Computed values

ordered Cs$_{0.5}$K$_{0.5}$ZnAs [P-3m1, no. 164] | r2SCAN+rVV10 | bulk modulus B 37 GPa
Ag$_{2}$CdGeTe$_{4}$ [I-4, no. 82], temperature: 300, bands: hse06, carriers: electrons, doping: 19 | AMSET without the carriers' screening of phonons (r2SCAN's bands fitted to HSE06's, with spin-orbit coupling) | Seebeck coefficient calculated with AMSET at 300 K and an electron concentration of 10¹⁹ cm⁻³ -127 μV K⁻¹ | maximum n-type power factor at 300 K (AMSET) 9.7 μW/(cm K²) | AMSET-calculated best-axis power factor (PF) at 300 K, maximized over electron concentration 11.1 μW/(cm K²) | AMSET peak σS² along the most favourable axis divided by σS² along the least favourable axis at equal n-type doping and 300 K 1.6 | zT_max (n-type, 300 K, assumed κ$_{lat}$) 0.20
Cs$_{2}$S [Fm-3m, no. 225] | HSE06+D3 | E$_{form}$ -1.23 eV/atom [experimental value: Cs2S (Pnma): formation enthalpy -359.8 kJ/mol (298.15 K, National Bureau of Standards evaluated thermochemical table)]
Mg$_{6}$S$_{5}$Se [C2/m, no. 12] | HSE06 | lattice thermal conductivity along the most conductive direction at 300 K from the Boltzmann transport equation with HSE06 6.34 W m⁻¹ K⁻¹